MnS (I-4m2) by HSE03 => net moment 0.00 μB per atom
TiLi2Na2S2O2 (C2/m), at 12 GPa by DFT (r2SCAN) => onset of strong absorption (10 per μm) 1.867 eV, reflectance at 589 nm 25.14 %, refractive index at 589 nm 2.736, extinction coefficient at 589 nm 0.813, refractive index at 193 nm 2.364, extinction coefficient at 193 nm 0.975
SnZnEr (P63/mmc) by DFT (r2SCAN) => energy of formation -0.59 eV per atom
AuPdSb2 (P-3m1), at 1 GPa by DFT (PBEsol) => density of states within about 0.2 eV of the Fermi level 0.414 states/eV per atom, mean Fermi velocity 7.629 10⁵ m/s
Nb2CaS6 (C2/m), -1% uniaxial strain along [100] by DFT (r2SCAN) => energy relative to the unstrained cell 0.401 meV/atom, uniaxial stress, positive in tension -0.453 GPa
MoWSe4 (P-6m2), P-6m2 order with 0% unlike pairs by r2SCAN+D3(BJ) => volume 20.5 Å³ per atom
Sn2Pb3MgS6 (P3m1) by PBE0 => calculated band gap 0.88 eV
CaV2O6 (C2/m), +1.2% biaxial strain in the (001) plane by SevenNet-0 (machine-learned potential) (remark: doubtful: it relaxed to a cell whose proportions differ from the given one's by over 8%) => volume 16.2 Å³ per atom
SnK2Br6 (I4/m), on the lattice of K2GeBr6 by LAK (remark: doubtful) => hole mass (harmonic mean over directions) 1.439 m_e
VCa2O4 (I4/mmm) by r2SCAN+SOC => net moment 0.14 μB per atom
C18H22N2O4 (P-1) by r2SCAN+D3(BJ) (remark: doubtful: the cell isn't fully relaxed) => volume 8.5 Å³ per atom [measured: volume 9.14 Å³/atom (293 K, diffraction)]
Cd3V (Pm-3m), on the lattice of NbCd3 by hybrid DFT (HSE06) => density of states within about 0.2 eV of the Fermi level 0.409 states/eV per atom, spin polarisation near the Fermi level -11.24 %, largest spin moment on one atom 2.404 μB
Pd4ZrHf3Ge4 (Cm), +0.5% uniaxial strain along [100] by hybrid DFT (HSE06) => calculated band gap 0.00 eV
Sn2InNi4Sb (I4/mmm) by rev-vdW-DF2 => density of states within about 0.2 eV of the Fermi level 0.624 states/eV per atom
SnGaRu4Sc2 (P4/mmm) by PET-MAD-S 1.6 (machine-learned potential) => elastic constant C44 73.02 GPa, Poisson's ratio (Hill average) 0.307, longitudinal speed of sound in a polycrystal 5.317 km/s, transverse speed of sound in a polycrystal 2.804 km/s, elastic Debye temperature 374.6 K
Si3NbC2N2 (R3m) by PET-OMat-S (machine-learned potential) => volume 9.3 Å³ per atom
CuNi2Al4Co (P4mm) by DFT (r2SCAN) => density of states within about 0.2 eV of the Fermi level 0.292 states/eV per atom, spin polarisation near the Fermi level 12.05 %, shear modulus (Hill average) 88.28 GPa, Young's modulus (Hill average) 224.8 GPa, elastic constant C11 231.8 GPa, elastic constant C12 137.7 GPa
FeB (P-6m2), -0.75% uniaxial strain along [1-100] by DFT-LDA => volume 7.8 Å³ per atom [measured: unstrained FeB (Pnma): volume 8.23 Å³/atom (300 K, diffraction)]
AuNi6Ag (P4/mmm) by SOGGA => net moment 0.37 μB per atom
Cs2LiYI6 (Fm-3m), -1% uniaxial strain along [110] by DFT-LDA => calculated band gap 2.85 eV
Ga2MgO4 (R3m) by DFT (PBEsol) => energy of formation -2.23 eV per atom
PbRhIrSc3 (I4/mmm), I4/mmm order with 80% unlike pairs by DFT (PBEsol) => volume 18.8 Å³ per atom
RhCoMnHf (F-43m), +1% uniaxial strain along [001], other dimensions held by DFT (r2SCAN) => net moment 1.27 μB per atom
PdCoN3 (R3c), on the lattice of CoPdO3 by DFT (r2SCAN) => mean distance to the nearest neighbour 1.841 Å, mean distance from the N site to its 4 nearest neighbours 2.023 Å